DFT results

Formula & Space group & System & Functional & Remark & Result & experiment \\
\hline
Ta3Ga2 & P4/mbm & Al substituting for Ga, 1 in 12 & optB88-vdW & - & density of states within about 0.4 eV of the Fermi energy 0.369 states/eV per atom & - \\
HfZrO4 & P-4m2 & neutral Cu interstitial, 24-atom cell & GGA-PBEsol & - & largest host-atom relaxation distance 0.205 Å & - \\
CaCH$_{2}$O$_{3}$Cl & C2/m, no. 12 & $\mathrm{Li_{i}}^{0}$ center, 32-atom cell & MS2 & - & total magnetization of the cell 1 μ_B; highest spin magnetic moment among all atomic sites 0.167 μ_B & - \\
distrontium cuprate (Sr$_{2}$CuO$_{3}$) & Immm, no. 71 & (001) surface plane, 12.7 Å film & r²SCAN & doubtful: it includes the strain energy of another functional's geometry & surface energy σ 0.7 J/m^2 & - \\
ScGaO$_{3}$ & Cm, no. 8 & - & RPBE & doubtful: it includes the strain energy of another functional's geometry & heat of formation -2.4 eV/atom & - \\
VMn7C2 & P4/mmm & - & MACE-MPA-0 (machine-learned potential) & - & B$_{0}$ 155 GPa & - \\
Mn$_{3}$Sn & P6$_{3}$/mmc, no. 194 & $\mathrm{Sb_{Sn}}$ center, 1 in 6 & GGA-PBEsol & - & substitutional energy -0.2 eV & - \\
NiO & - & sheet & GGA-PBE & - & cell length a 2.704 Å; mean distance to the closest neighbouring atom 1.912 Å; z$_{max}$ − z$_{min}$ of the atomic positions 0.000 Å; average bond length from Ni to its 4 closest atoms 1.912 Å & - \\
eta2-AlCu & - & $\mathrm{Cu_{Al}}^{0}$ center (next to 5 Al and 6 Cu), 30-atom cell & PBEsol+D3(BJ) & - & density of states within about 0.4 eV of the Fermi energy 0.220 states/eV per atom & - \\
dhcp Co & P63/mmc & (0001) surface, 6.0 Å film & EAM (force field) & - & surface energy σ 2.4 J/m^2 & Co (Fm-3m): mean surface energy 2.282 J/m² (high temperature, near melting point) \\
NaBi & P4/mmm & (110) surface, 4.8 Å film & GGA-PBEsol & - & density of states within about 0.2 eV of the Fermi energy 0.317 states/eV per atom & - \\
silicon carbide (SiC) & C2/m, no. 12 & $\mathrm{N_{C}}$ center, 1 in 14 & DFT-LDA & doubtful & total magnetization of the cell 0.224 μ_B; highest spin magnetic moment among all atomic sites 0.052 μ_B & - \\
SnSi$_{3}$O$_{8}$ & C2, no. 5 & - & SCAN & doubtful & hole effective mass m$_{h}$* harmonically averaged over directions 3.999 m0 & - \\
cadmium sulphide (CdS) & P6$_{3}$/mmc, no. 194 & (10$\bar{1}$0) surface plane, 6.6 Å film & DFT-LDA & - & valence band maximum below the vacuum level 5.8 eV & CdS (P63mc): ionisation energy 7.26 eV (photoemission) \\
LiGe$_{2}$N$_{3}$(110) slab & Cmc2$_{1}$, no. 36 & 9.6 Å film & r²SCAN & - & electron affinity (EA) 3.0 eV & - \\
TiSi & Cmmm & (100) surface, 9.1 Å film & GGA-PBE & - & E$_{vac}$ − E$_{F}$ 3.9 eV & - \\